cubic spinel In2CdO4; PW91; formation energy -1.5 eV per atom
ordered In0.5Ga0.5S (#187), +1.5% biaxial strain in the (0001) plane; MACE-MPA-0+D3(BJ) (machine-learned potential); volume 25 Å³ per atom
TiGe3O8 (#12); mBJ; electron effective mass 1.65 electron masses
Ti (Im-3m), at 6 GPa; GGA-PBE; density of states within about 0.2 eV of the Fermi level 2.129 states/eV per atom; mean Fermi velocity 3.136 10⁵ m/s
wurtzite GaP (P63mc); GGA-PBE; electron effective mass 0.18 electron masses; vs measured: GaP (F-43m): electron mass = 0.254 m_e (n-type, cyclotron mass, B along [100], pulsed-field cyclotron resonance)
rock-salt SnSe (Fm-3m); GGA-PBEsol; density 6.260 g/cm³; mean distance to the nearest neighbour 2.971 Å; lattice constant a 5.942 Å; mean distance from the Sn site to its 6 nearest neighbours 2.971 Å; vs measured: a = 6.02 Å (halite, 298 K); SnSe (Pnma): density = 6.17 g/cm³ (273 K)
Ti3Se2Te4 (#156), +3% uniaxial strain along [11-20]; PBE+D3(BJ); lattice constant a 3.631 Å; lattice constant c 18.61 Å; density 6.233 g/cm³; mean distance to the nearest neighbour 2.649 Å; shortest distance from Te to its first shell of neighbours 2.729 Å; longest distance from Te to its first shell of neighbours 2.789 Å
SrHfCO (R3m); HSE06@PBE; computed band gap 1.8 eV
NiCu3Ag2Si2 (#160), at 3 GPa; DFT-LDA; computed band gap 0.0 eV
Sn2Hf2S7Te (#8), at 6 GPa; r²SCAN; computed smallest direct gap 0.242 eV
SnMn3N (#166), +1.6% biaxial strain in the (0001) plane; GGA-PBE; volume 13 Å³ per atom
Fe4Zr4Si5P2 (#139); GGA-PBE; magnetic moment 0.0 μB per atom
ω-Hf; GGA-PBE; bulk modulus 109 GPa; vs measured: Hf (P63/mmc): bulk modulus = 111 GPa (298 K, compressibility)
cubic SnSrO3 (#221), +1% uniaxial strain along [111]; rigid-ion Morse (force field); energy relative to the unstrained cell 0.931 meV/atom; uniaxial stress, positive in tension 2.214 GPa
ZrHfS2Se2, atomically thin sheet, +2% biaxial strain in its plane; LDA (VWN); computed smallest direct gap 0.843 eV
ReTi2NbS8 (#156), on the lattice of NbW2ReS8; DFT-LDA; density of states within about 0.4 eV of the Fermi level 0.511 states/eV per atom
Ni3IrGe2Si2 (#6); MS2; volume 13 Å³ per atom
Hg4PbSeTe4 (#160); HSE; computed band gap 0.2 eV
cubic ReO3, +1% biaxial strain in the (110) plane; WC; volume 13 Å³ per atom; vs measured: unstrained ReO3 (Pm-3m): volume = 13.02 Å³/atom (diffraction)
GaIn3Sc2N6 (#8); GGA-PBE; density 6.731 g/cm³; mean distance to the nearest neighbour 2.223 Å; lattice constant a 16.79 Å; lattice constant b 3.228 Å; lattice constant c 5.660 Å; β of the conventional cell 108.9 °
Sn2Au3Ni3 (#166), +2% biaxial strain in the (10-10) plane; GGA-PBEsol; volume 16 Å³ per atom
Zn2CdS2Se (#156); PBE+D3(BJ); hole mass (harmonic mean over directions) 0.355 m_e
GaInSeTe (#160), +1.5% biaxial strain in the (0001) plane; PET-OMAD-S+D3(BJ) (machine-learned potential); energy relative to the unstrained cell 3.479 meV/atom; mean in-plane stress, positive in tension 1.256 GPa
B4N3As (Imm2); GFN1-xTB (tight binding) (remark: doubtful: it relaxed to a cell whose proportions differ from the given one's by over 8%); volume 10 Å³ per atom
cristobalite-type BAsO4 (#82), +3% biaxial strain in the (001) plane; optB86b-vdW; volume 12 Å³ per atom; vs measured: unstrained BAsO4 (I-4): volume = 11.26 Å³/atom (diffraction)
V2RbO5 (#59); PBE+U; largest spin moment on one atom 0.647 μB
In (#191); GGA-PBE; density of states within about 0.2 eV of the Fermi level 0.512 states/eV per atom
cubic BP, -1.5% biaxial strain in the (111) plane; GGA-PBEsol; lattice constant a 4.481 Å; density 3.085 g/cm³; mean distance to the nearest neighbour 1.935 Å; shortest distance from B to its first shell of neighbours 1.935 Å; longest distance from B to its first shell of neighbours 1.955 Å; strain normal to the (111) plane 0.324 %; vs measured: unstrained BP (F-43m): a = 4.54 Å (300 K); unstrained BP (sphalerite, F-43m): density = 2.97 g/cm³ (theoretical (X-ray) density)
WTaSe2Te2 (#187); GGA-PBE (remark: doubtful: it includes the strain energy of another functional's geometry); formation energy -0.3 eV per atom
Bi4Cr8Ba3 (#186); GGA-PBE; volume 25 Å³ per atom
alpha-Li2O; HSE06@PBE; computed smallest direct gap 6.888 eV
c-HfO2; GGA-PBE; hole mass (harmonic mean over directions) 0.716 m_e; shear modulus (Hill average) 121.5 GPa; Young's modulus (Hill average) 314.5 GPa; elastic constant C11 585.6 GPa; elastic constant C12 89.40 GPa; vs measured: HfO2 (P21/c): shear modulus = 109.2 GPa (powder, sonic resonance at room temperature); HfO2 (monoclinic, P21/c): Young's modulus = 240 GPa (298 K)